crystalline Ti(C5H5)2Cl2 (molecular crystal, space group P-1, Z = 4 in the primitive cell, hypothetical structure based on the Zr analogue) was studied in r2SCAN+rVV10//rev-vdW-DF2 (remark: the same calculation in rev-vdW-DF2 missed its lab check on differences between like compounds; melting and decomposition are ignored), where its log10 of the vapor pressure in Pa at 25 °C equals -4.7, its log10 of the vapor pressure in Pa at 125 °C equals 0.3, its log10 of the vapor pressure in Pa at 175 °C equals 2.0, its log10 of the vapor pressure in Pa at 225 °C equals 3.3 and its T_sub at a vapor pressure of 1 Torr equals 452 K.

the isolated neutral Al–Ru diatomic system (lowest-energy electronic solution found) was studied in scalar-relativistic r2SCAN, where its E(next) − E(lowest) for the electron configurations found at R = 1.5 Å equals 0.98 eV, its E(next) − E(lowest) for the electron configurations found at R = 1.6 Å equals 0.85 eV, its E(next) − E(lowest) for the electron configurations found at R = 1.8 Å equals 0.33 eV and its E(next) − E(lowest) for the electron configurations found at R = 2 Å equals 0.05 eV.

Within rev-vdW-DF2 with HSE06 band edges, rhenium at the molybdenum position (ReMo) in molybdenite (MoS2) (space group No. 194) (using elemental reference phases for the atomic chemical potentials) (remark: not checked against measurements) is found to have a formation energy ΔEf with the Fermi level at the center of the bandgap of 1.63 eV and a stable charge state q at midgap EF of 1 e.

An O atom (bonded to 2 In and 2 Ga; 3.67 Å from the defect) at an O vacancy (charge 0; the missing O was bonded to 4 In; nearest metals In at 1.6 Å, In at 2.0 Å, In at 2.2 Å, In at 2.6 Å and Ga at 3.7 Å) in a-In–Ga–Zn–O with cation ratio In:Ga:Zn = 4:1:1 was studied in LAK on r2SCAN geometries (remark: such values missed their lab check; a learned potential made the glass; it may ionize in a larger cell; the sign means little, as η is near 1), where its ¹⁷O quadrupolar coupling constant C_Q equals -2.73 MHz.

O2* → 2 O* on Si-terminated IrSi(011) (b < a < c setting) was studied in RPBE//rev-vdW-DF2 (remark: not checked against measurements), where its reaction energy with each species adsorbed separately equals -2.13 eV.

Within PBEsol + harmonic transition-state theory on rescaled r2SCAN geometries and vibrations, Cl migration by the interstitial mechanism in CuAl2 (space group I4/mcm) (in the fastest direction, along [001], under 1 bar each of HCl and H2, as if the solution stayed dilute and no compound formed) (remark: not checked against measurements) is found to have a log10 P (permeability in atoms/m/s, T = 100 °C) of -22.5, a log10 P (permeability in atoms/m/s, T = 400 °C) of -4.8 and a log10 P (permeability in atoms/m/s, T = 800 °C) of 3.5.

Within HSE06//r2SCAN+rVV10, the removal of one surface atom as SiF4(g) on α-cristobalite SiO2(101) with 4.9 single silanols per nm², after replacing 3.7 OH per nm² by F (1.63 nm^2 surface supercell) (remark: not checked against measurements; an upper bound) is found to have a removal energy at the easiest site found, with any ligands taken from the surface of 11.35 eV.

Within HSE06 (partly with r2SCAN force constants) + T-matrix and Boltzmann transport, beryllium at the indium position (BeIn) in c-In2O3 (In site symmetry C2, defect charge -1, Be off-site, excl. free-carrier scattering, N_def = 1e20 cm^-3) (remark: the same calculation in r2SCAN missed its lab check on dopants that give free carriers; the defect's scattering is probably a little low) is found to have a lattice thermal conductivity κL at 200 K of 17.1 W/m-K, a lattice thermal conductivity κL at 400 K of 8.25 W/m-K and a lattice thermal conductivity κL at 600 K of 5.75 W/m-K.

Within CCSD(T)//ωB97X-D3(BJ), the gas-phase dissociative ionization e⁻ + MeCH=NH → CH2CHNH + H⁺ + 2 e⁻ (parent molecule: ethanimine) is found to have a thermochemical threshold Eth(0 K) of 17.51 eV.

the gas-phase dissociative ionization e⁻ + BH(OEt) → B(OEt) + H⁺ + 2 e⁻ was studied in B2GP-PLYP-D3(BJ)//ωB97X-D3(BJ) (remark: not checked against measurements), where its thermochemical threshold Eth(0 K) equals 15.97 eV.

1/6[11-2](111) slip in Al (space group No. 225) (ε∥ = +2% (biaxial, in-plane, tension positive)) was studied in r²SCAN (remark: not checked against measurements), where its γus (normal relaxation only) equals 222 mJ/m², its position of the unstable stacking fault as a fraction of the slip vector (normal relaxation only) equals 0.62, its theoretical shear strength from the maximum slope of the γ-surface slip path, with relaxation only perpendicular to the slip plane equals 3.45 GPa and its GSFE at full slip (normal relaxation only) equals 159 mJ/m².

Within r2SCAN-D4//ωB97X-D3(BJ), the gas-phase dissociative ionization e⁻ + GaMe2(dmp) → GaMe2⁺ + dmp + 2 e⁻ (dmp: 3-dimethylaminopropyl) (remark: not checked against measurements) is found to have a thermochemical threshold Eth(0 K) of 9.58 eV.

wurtzite AlN with Be on 12.5% of the cation sites and Ge on 12.5% of the cation sites (stress-free, one quasi-random Al36Be6Ge6N48 cell, single domain) was studied in r²SCAN (remark: the same calculation in r2SCAN+rVV10 missed its lab check), where its piezoelectric strain coefficient d33 equals 4.1 pm/V, its piezoelectric strain coefficient d31 equals -1.7 pm/V, its piezoelectric strain coefficient d15 equals -2.1 pm/V and its film piezoelectric modulus d33,f under substrate clamping, along c equals 3.20 pm/V.

Within HSE06-D3(BJ)//r2SCAN+rVV10, the ligand transfer O* + CCl4 → O-CCl3* + Cl*, which hands Cl to a top Al atom (originally bonded to 3 O) on bare a-Al2O3 (1.11 nm^2 surface supercell) (remark: not checked against measurements; one patch of a glass that a learned potential made) is found to have a pre-reaction adsorption energy, negative for a bound state of -0.72 eV and a reaction energy relative to the separated reactants of -2.55 eV.

Within r2SCAN+rVV10, Y-substituted Pbca Hf0.5Zr0.5O2 (antipolar orthorhombic), Y/(all cations) = 6.25%, compensating O vacancy site fraction = 1.56% (epitaxially strained to the (111) plane of the polar phase at +2% biaxial strain, in its own lowest-energy orientation, single Hf15Zr15Y2O63 SQS) is found to have a volume per cation of 34.43 Å3 and an average in-plane normal stress, (σ1 + σ2)/2, tension positive of 7.2 GPa.

Cl_O in amorphous In-Zn oxide (In:Zn = 1:1) (O site with d(O–Zn) = 1.95 Å and d(O–In) = 2.05, 2.11 Å in the defect-free cell) was studied in HSE06 (relaxed in HSE06) (remark: a learned potential made the glass; not checked against measurements; one site in one model; includes a lasting rearrangement of the glass), where its reaction energy ΔE for V_O (charge 0) + ½Cl2 → filled site (charge +1) with EF at the conduction band minimum (negative if favourable) equals -1.75 eV and its reaction energy ΔE for V_O (charge +2) + ½Cl2 → filled site (charge +1) with EF at the conduction band minimum (negative if favourable) equals -1.78 eV.

O-site vacancy in 1:2 In:Zn amorphous oxide (cation atomic ratio) (EF at CBM, ½O2 as reference state, 156-atom structure no. 3) was studied in DD-PBE0 (remark: a learned potential made the glass; not checked against measurements), where its ΔEf of the most stable configuration among the sites, q = +2 equals 1.96 eV and its ΔEf of the most stable configuration among the sites, q = 0 equals 1.97 eV.

polar orthorhombic (Pca21) Hf0.5Zr0.5O2 with La on 6.25% of the cation sites and compensating vacancies on 1.56% of the O sites ((001) film at -1% biaxial strain, one quasi-random Hf15Zr15La2O63 cell, uniform polarization reversal with oxygen crossing the cation planes, through Pbcm) was studied in GGA-PBEsol (remark: not checked against measurements), where its energy barrier for polarization reversal equals 137.3 meV per formula unit, its energy difference between the reversed and initial states at fixed dopant positions equals 4.4 meV per formula unit and its Ps = ΔP/2 along the c axis equals 65.3 μC/cm².

In the lab, AlRh (Pm-3m) shows a formation enthalpy of -212.7 kJ/mol (powder, direct synthesis calorimetry). Within rev-vdW-DF2, B2 AlRh (space group No. 221) is found to have a formation energy per atom of -1.1 eV/atom.

Within rev-vdW-DF2, O adsorbed on the Co/Si-terminated CoSi(100) surface with 13.7 preadsorbed Si atoms per nm² (cell cross-section 1.17 nm^2) is found to have a shortest O–Si bond length between adsorbate and surface of 1.68 Å.

Within PBE0-D3(BJ)//ωB97X-D3(BJ), the gas-phase dissociative ionization e⁻ + Si(allyl)Me3 → SiMe3 + allyl⁺ + 2 e⁻ (remark: not checked against measurements) is found to have a thermochemical threshold Eth(0 K) of 11.26 eV.

Within optB88-vdW//r2SCAN+rVV10, Mo(CO)6 adsorbed on a full inhibitor layer of aniline (bound by aniline → C6H6N* + ½ H2; 2.0 per nm²) on pristine W(110) (simulation cell cross-section 1.48 nm²) (remark: not checked against measurements) is found to have an adsorption energy for molecular (undissociated) adsorption, negative if favourable of -0.67 eV.

Within rev-vdW-DF2 on r2SCAN+rVV10 geometries, single W atom on freestanding monolayer 1H-WS2 with an O_S substitutional defect in the upper face (remark: the same calculation in r2SCAN+rVV10 missed its lab check) is found to have a penetration transition-state energy vs. free atom of -0.06 eV and a transition-state energy of through-layer migration, adatom on the pristine layer as reference of 1.56 eV.

Within ωB97M-V/SMD//B3LYP-D4, aqueous-phase Si–N bond breaking by H2SO4 in silicon nitride modeled by the Si(NH2)2(OH)-NHSiH3 cluster (explicit solvation by 3 extra waters, 1 molar etchant in preassociated form, associative channel) (remark: this method missed its lab check; in ωB97M-V/SMD it lies below a neighboring minimum, so is no barrier from that side) is found to have a ΔG_TS4 relative to the sum of the isolated reactants (H transfer, T = 25 °C) of -72.0 kJ mol⁻¹.

Within HSE06 on r2SCAN geometries, an O atom (bonded to 4 In; 2.76 Å from the defect) at an O vacancy holding one H (charge +1; as H on metal; the missing O was bonded to 2 In and 1 Ga; nearest metals In at 1.9 Å, In at 2.1 Å, Ga at 2.6 Å, Ga at 3.1 Å and Ga at 3.3 Å) in amorphous indium gallium oxide with an atomic In:Ga ratio of 2:1 (remark: such values missed their lab check; a learned potential made the glass) is found to have a ¹⁷O quadrupolar coupling constant C_Q of -1.93 MHz.

Within r2SCAN-D4//ωB97X-D3(BJ), gas-phase silyl group transfer between AlF3 and SiH4 producing Al(SiH3)F2 and HF (remark: not checked against measurements; the saddle lies below the separated products) is found to have a H(TS) − H(separated reactants) at 298 K on the singlet (S = 0) surface of 136.8 kJ mol⁻¹.

Interstitial He at the I2 stacking fault on (0001) in ZnO (space group P63mc) (charge 0) was studied in PBEsol on r2SCAN geometries (remark: not checked against measurements), where its defect–fault interaction energy at the energetically preferred fault site, negative if attractive equals 0.283 eV and its minimum segregation energy among sites near the fault, negative if attractive equals 0.000 eV.

Within TASK on r2SCAN geometries, In-site-doped InAs (F-43m) with 6.6×10²⁰ Si atoms per cm³ (3.7% of that sublattice) (ordered doping with neutral centers, lattice parameters constrained to undoped r2SCAN+rVV10 values, excluding spin-orbit coupling) (remark: not checked against measurements) is found to have a rigid-band EF − E_CBM of the pure host at equal electron concentration of 1.285 eV and a Fermi-level density of states N(EF) for the same number of electrons in rigid host bands of 3.5e+21 per eV per cm³.

A zinc interstitial defect (Zn_i) in WO3 (space group No. 14) (using elemental reference phases for the atomic chemical potentials) was studied in r2SCAN with HSE06 band edges (remark: a lower state may be missing; not checked against measurements), where its formation energy ΔEf with the Fermi level at the center of the bandgap equals -2.96 eV and its stable charge state q at midgap EF equals 2 e.

Within r2SCAN+rVV10 with HSE06 band edges, a silver interstitial defect (Ag_i) in 2H-WS2 (space group No. 194) (optimal growth conditions for doping, Ag at 0 eV on a chemical-potential scale where the pure element is 0) (remark: a lower state may be missing; not checked against measurements) is found to have a ΔEf(q = +1) with the Fermi energy at the VBM of 1.34 eV, a ΔEf(q = 0) with the Fermi energy at the VBM of 2.82 eV and a formation energy ΔEf with the Fermi level at the center of the bandgap of 2.13 eV.

Within transition-state theory on HSE06-D3(BJ)//r2SCAN+rVV10, the reaction O-H* + Ru(tmm)(CO)3 → O-Ru(CO)3(tmm·H)* (Ru(tmm)(CO)3 = tricarbonyl(trimethylenemethane)ruthenium) at a full inhibitor layer of (dimethylamino)trimethylsilane (bound by SiMe3(NMe2) + H* → SiC3H9* + C2H7N; 2.7 per nm²), less one molecule per cell, on a-MoO3 with 4.1 OH/nm² (Mo native oxide model) (1.46 nm² supercell, gas pressure 10 Pa) (remark: not checked against measurements; a structure isn't fully relaxed; from a constrained structure, not a true saddle; one patch of a glass that a learned potential made; the product can fall back, so it assumes a further step that takes 1 s; with estimated vibrations) is found to have a base-10 logarithm of the per-site net rate in s⁻¹ at 150 °C, assuming no competing reactions of -5.4, a base-10 logarithm of the per-site net rate in s⁻¹ at 250 °C, assuming no competing reactions of -6.9 and a base-10 logarithm of the per-site net rate in s⁻¹ at 350 °C, assuming no competing reactions of -7.9.

Within PBE0-D3(BJ), the gas-phase reaction Ba(NEtMe)2 → Ba(NEtMe) + NEtMe (remark: not checked against measurements) is found to have a bond dissociation enthalpy at 298 K of 250.1 kJ mol⁻¹ and a reaction entropy at 298 K and 1 bar of 182 J/(mol K).